C₇H₃ClN₂O₂ (P1̄), uniaxial [010] strain of +0.8% by HSE06+D3 => volume 13 Å³/atom [experiment: unstrained C7H3ClN2O2 (P-1): volume = 12.91 Å³/atom (294 K, diffraction)]
SbAs₃Se₆ (P2₁/m), uniaxial [100] strain of +0.8% by PET-OMAD-S+D3(BJ) (machine-learned potential) => volume 23 Å³/atom
Ga₂AlP₃ (Cm), -1% (010) biaxial strain by GGA-PBEsol => volume 20 Å³/atom
Ce₂MnRuSi₂ (P4̄m2) by r²SCAN => volume 19 Å³/atom
Si4Ge3Sn (Amm2), at 2 GPa by GFN1-xTB (tight binding) => volume 23 Å³/atom
NiSi (Pmmn) by MS-B86bl => volume 11 Å³/atom [experiment: NiSi (Pnma): volume = 12.09 Å³/atom (diffraction)]
In₄BiAs₂Sb (C222), atomic ordering with P4̄m2 symmetry by MACE-MPA-0 (machine-learned potential) => volume 34 Å³/atom
Pt₄Au₂Ag₃ (C2/m) by PET-OMat-S (machine-learned potential) => volume 17 Å³/atom
HfTaTeSSe₂ (Pm), +1.2% (001) biaxial strain by r2SCAN+rVV10 => volume 24 Å³/atom
Zn₆S₂Te₃Se (P1), 1 GPa by Stillinger-Weber (force field) => volume 24 Å³/atom
C₆H₄F₄I₂N₂ (P1̄) by HSE06+D3 => volume 15 Å³/atom [experiment: volume = 15.10 Å³/atom (180 K, diffraction)]
URh₂Si₂ (Fmmm) by r²SCAN => volume 16 Å³/atom [experiment: URh2Si2 (I4/mmm): volume = 16.10 Å³/atom (diffraction)]
GdAgGe (P6₃/mmc) by GGA-PBEsol => volume 21 Å³/atom [experiment: GdAgGe (P-62m): volume = 20.92 Å³/atom (diffraction)]
MgTaNi₂ (P4/mmm) by HSEsol => volume 14 Å³/atom
LuY₂Fe₉ (R3̄m) by GGA-PBEsol => volume 14 Å³/atom
HfNbLiCuSn₄ (Pmm2) by r²SCAN => volume 19 Å³/atom
CuAg₃Zn₂Si₂S₈ (P1), uniaxial [010] strain of -1% by GGA-PBEsol => volume 19 Å³/atom
D019 Fe₃Ga, uniaxial [0001] strain of +2% by LDA => volume 11 Å³/atom [experiment: unstrained Fe3Ga (Pm-3m): volume = 12.67 Å³/atom (diffraction)]
Bi₃TiAl₂O₉ (P3̄m1) by r²SCAN => volume 11 Å³/atom
Mg₂Cd₂TeSe₃ (Cm) by r²SCAN => volume 29 Å³/atom
Hg₃ZnS₂Se₂ (Cmm2) by r²SCAN => volume 26 Å³/atom
VNi₂Al (Fm3̄m) by GGA-PBEsol => volume 12 Å³/atom
NiAs-type AuSn, +1% (0001) biaxial strain by HSE => volume 23 Å³/atom [experiment: unstrained AuSn (P63/mmc): volume = 22.35 Å³/atom (diffraction)]
LiTaO3 (Fd-3m) by MACE-MPA-0 (machine-learned potential) => volume 14 Å³/atom [experiment: LiTaO3 (R3c): volume = 10.56 Å³/atom (diffraction)]